Computed values

| compound | space group | functional | volume per atom [Å³ per atom] | expt. |
|---|---|---|---|---|
| A15 Mo3Ga | Pm-3n | DFT-r2SCAN | 15.1 | volume = 15.05 Å³/atom (35 K, diffraction) |
| cubic In<sub>4</sub>GeS<sub>4</sub> | Pa-3, No. 205 | DFT-r2SCAN | 25.9 | volume = 24.75 Å³/atom (diffraction) |
| tetragonal Na<sub>2</sub>CsBN<sub>2</sub> | I4/mmm, No. 139 | DFT-r2SCAN | 16.6 | - |
| triclinic ThK<sub>4</sub>O<sub>4</sub> | P-1, No. 2 | DFT-r2SCAN | 22.7 | - |
| rhombohedral ScAuO<sub>2</sub> | R-3m, No. 166 | DFT-r2SCAN | 13.8 | - |
| monoclinic In<sub>2</sub>Zn<sub>2</sub>O<sub>5</sub> | Cm, No. 8 | DFT-r2SCAN | 12.9 | - |
| monoclinic Sn<sub>3</sub>O<sub>4</sub> | P2<sub>1</sub>/c, No. 14 | DFT-HSE06 | 16.9 | - |
| orthorhombic ZnCd<sub>2</sub>S<sub>3</sub> | Imm2, No. 44 | r2SCAN+rVV10 | 23.0 | - |
| Ca2Au3Ga2 | Cmcm | DFT-PBEsol | 21.0 | - |
| cubic KH | Fm-3m, No. 225 | DFT-r2SCAN | 22.6 | volume = 23.15 Å³/atom (diffraction) |
| hexagonal W<sub>2</sub>N | P6<sub>3</sub>/mmc, No. 194 | rev-vdW-DF2 | 12.2 | - |
| RbHoTe4 | P4/nbm | r2SCAN+U | 35.7 | - |
| tetragonal InNi<sub>2</sub>Er<sub>2</sub> | P4/mbm, No. 127 | DFT-r2SCAN | 19.1 | - |
| tetragonal AlRb<sub>2</sub>F<sub>5</sub> | P4/mmm, No. 123 | rev-vdW-DF2 | 18.2 | - |
| tetragonal Al<sub>5</sub>Si | P4/mmm, No. 123 | DFT-r2SCAN | 15.5 | - |
| monoclinic CsRb2BP2 | #15 | r2SCAN+rVV10 | 33.2 | - |
| monoclinic In<sub>2</sub>ZnSeS<sub>3</sub> | P2/m, No. 10 | r2SCAN+rVV10 | 23.7 | - |
| hexagonal Hg<sub>3</sub>Y | P6<sub>3</sub>/mmc, No. 194 | DFT-r2SCAN | 23.4 | volume = 22.56 Å³/atom (diffraction) |
| rhombohedral ZrMnO<sub>3</sub> | R3c, No. 161 | DFT-r2SCAN | 12.1 | - |
| tetragonal Ta<sub>2</sub>AlO<sub>6</sub> | P4<sub>2</sub>/mnm, No. 136 | r2SCAN0 | 10.5 | - |
| monoclinic AgIn2AsTe2 | #9 | r2SCAN+rVV10 | 31.6 | - |
| tetragonal Al<sub>3</sub>CuSb<sub>2</sub>Te<sub>2</sub> | P-4m2, No. 115 | DFT-r2SCAN | 28.4 | - |
| MnVSbO6 | P21/c | r2SCAN+U | 11.1 | MnVSbO6 (Pbcn): volume = 11.01 Å³/atom (diffraction) |
| breyite (CaSiO<sub>3</sub>) | P-1, No. 2 | r2SCAN+rVV10 | 12.3 | volume = 12.18 Å³/atom (diffraction) |
| monoclinic Bi<sub>2</sub>Ba<sub>5</sub>O<sub>2</sub> | Cc, No. 9 | HSEsol | 34.9 | - |
| orthorhombic TbLiO<sub>2</sub> | Pnma, No. 62 | DFT-r2SCAN | 12.6 | - |
| SrCu2GeSe4 | Ama2 | r2SCANh | 23.9 | - |
| rhombohedral BiSb<sub>3</sub>Te<sub>6</sub> | R3m, No. 160 | rev-vdW-DF2 | 33.3 | - |
| Bi2Se3 | C2/m | r2SCAN+rVV10 | 28.9 | Bi2Se3 (R-3m): volume = 28.38 Å³/atom (diffraction) |
| trigonal Nb<sub>2</sub>TiC<sub>3</sub> | P-3m1, No. 164 | r2SCAN+rVV10 | 10.8 | - |
| cubic NbInO<sub>3</sub> | Fd-3m, No. 227 | DFT-HSE06 | 14.7 | - |
| hexagonal AlNiCe | P-62m, No. 189 | DFT-r2SCAN | 18.3 | - |